DFT results

With r2SCAN, we obtain for IrNi5 in P-62m (+1.5% biaxial strain in the (0001) plane) an atomic volume of 11.5 Å³/atom.

Calculations on LuCr2AlO6 in R3, rhombohedral with r2SCAN yield an atomic volume of 10.2 Å³/atom.

Calculations on HfSnTe4 in P-3m1, trigonal (under 4 GPa pressure) with BEEF-vdW yield an atomic volume of 29.4 Å³/atom.

Calculations on WC in P6_3/mmc, hexagonal with r2SCAN yield an atomic volume of 10.5 Å³/atom. Experimentally, WC (P-6m2) has a volume of 10.38 Å³/atom (300 K, diffraction).

Calculations on Ag9Cu3Sn4 in Pm (-1.5% biaxial strain in the (010) plane) with SevenNet-0 (machine-learned potential) yield an atomic volume of 18.1 Å³/atom.

Calculations on MgCu2SnSe4 in I-4 with PBEsol yield an atomic volume of 23.6 Å³/atom.

With r2SCAN, we obtain for Nb3Cr in P4/mmm, tetragonal an atomic volume of 16.4 Å³/atom.

Calculations on VPdSi in Pnma, orthorhombic with MACE-MPA-0 (machine-learned potential) yield an atomic volume of 13.8 Å³/atom.